First-principles data

NaBiS₂ (R-3m, no. 166), uniaxial strain ε = +3% along [11-20]
functional: revPBE
calculated energy band gap: 1.37 eV
observed: NaBiS2 (alloy, Fm-3m): band gap = 1.4 eV (nanostructure, optical absorption)